Crystal  Symmetry  Case  Theory  Result  lab value
hexagonal Na2ThF6  P-62m, hexagonal  (10-10) surface, 15.6 Å slab  HSE06  electron affinity 0.8 eV  -
TaRu3  Pm-3m  (111) surface, 8.9 Å film  PBEsol  mean distance to the nearest neighbour 2.622 Å; distance between the film's outermost nuclei 6.557 Å; shortest distance between two atoms 2.590 Å  -
monoclinic ordered In<sub>0.5</sub>Ga<sub>0.5</sub>N  No. 8  C<sub>N</sub> center (site 6 of 6), on 1 of 18 sublattice sites  r2SCAN  lattice constant a 12.32 Å; lattice constant b 3.368 Å; lattice constant c 8.067 Å; mean distance from the doped site to its 4 nearest neighbours 2.092 Å; change in volume per atom 0.578 %  -
CaV2O6  C2/m  Mo substituting for V, 16.7% Mo  PBE  lattice constant a 10.92 Å; lattice constant b 3.702 Å; lattice constant c 7.245 Å; mean distance from the doped site to its 5 nearest neighbours 1.883 Å; change in volume per atom 1.865 %  -
orthorhombic Ti<sub>2</sub>PtNiSi<sub>2</sub>  No. 26  -  PBE  lattice constant a 3.730 Å; lattice constant b 7.229 Å; lattice constant c 6.277 Å  -
orthorhombic Al<sub>3</sub>AsSb<sub>2</sub>(010) slab  No. 44  6.3 Å thick  LDA  ionization potential 5.3 eV  -
Al4AsP3  P63mc  -  PET-OMat-S (machine-learned potential)  shear modulus (Hill average) 44.73 GPa; Young's modulus (Hill average) 112.8 GPa; elastic constant C11 143.1 GPa; elastic constant C12 54.84 GPa; elastic constant C13 36.68 GPa; elastic constant C33 163.7 GPa  -
tetragonal TaSiAs  No. 129  neutral As<sub>i</sub> center, vs. pure elements, 24 atoms/cell  SevenNet-l3i5 (machine-learned potential)  formation energy 4.0 eV  -
CuPt-ordered InGaSb2  R3m  neutral Ga-on-Sb antisite (next to 1 Ga and 3 In), 28-atom cell  PBEsol  theoretical gap between filled and empty levels 0.000 eV  -
InGaSSe  R3m  sheet, 1 layer  PBE+D3(BJ)  cleavage energy 0.3 J/m²  -
BiSbSTe2  R3m  sheet, 2 layers  PBE+D3(BJ)  cleavage energy 0.4 J/m²  -
C15 ZrMo<sub>2</sub>  No. 227  Ti<sub>Zr</sub> center, on 1 of 8 sublattice sites  PET-MAD-S 1.6 (machine-learned potential)  substitution energy 0.3 eV  -
orthorhombic ordered Ta<sub>0.125</sub>Nb<sub>0.875</sub>N  No. 25  -  PBEsol  lattice constant a 2.956 Å; lattice constant b 5.512 Å; lattice constant c 10.24 Å  -
orthorhombic La<sub>4</sub>N<sub>2</sub>Se<sub>3</sub>(100) slab  No. 58  10.8 Å thick  PBE  mean distance to the nearest neighbour 2.585 Å; distance between the film's outermost nuclei 11.73 Å; shortest distance between two atoms 2.289 Å  -
TlInS<sub>2</sub>-II(11-20) slab  -  3.8 Å thick  HSE06@PBE  theoretical smallest direct gap 2.541 eV  bulk TlInS2 (monoclinic layered, C2/c): smallest direct gap = 2.28 eV (300 K, optical measurements)
Al2PAs  P-4m2  N substituting for P, 1 in 8  HSE06@PBE  theoretical widest gap near the Fermi level 1.742 eV; theoretical gap between filled and empty levels 1.742 eV  -